Calculated properties

[B3LYP] aluminum arsenide, r2SCAN-optimized structure: calculated smallest direct band-gap energy Eg,dir = 3.21 eV [expt.: smallest direct gap 3.0 eV (approximate)]
[HSE06] KSbSe2 (space group P-1): calculated smallest direct band-gap energy Eg,dir = 1.99 eV
[B3LYP] yellow-phase CsSnI3 (space group Pnma): calculated smallest direct band-gap energy Eg,dir = 3.34 eV
[HSE06+D3] Mg10Si3O14(OH)4 (space group Pnn2): calculated smallest direct band-gap energy Eg,dir = 7.41 eV
[PBEsol-1/2] YPtSb (space group F-43m), on the r2SCAN structure: calculated smallest direct band-gap energy Eg,dir = 0.52 eV [expt.: band gap 0.16 eV (high-temperature resistivity)]
[PBE0] CsLu7Se11 (space group Cmce): calculated smallest direct band-gap energy Eg,dir = 3.16 eV
[HISS] boron subphosphide (space group R-3m), r2SCAN-optimized structure: calculated smallest direct band-gap energy Eg,dir = 3.95 eV
[B3LYP] Bi6Cu3S10I (space group Pnma), r2SCAN-optimized structure: calculated smallest direct band-gap energy Eg,dir = 1.75 eV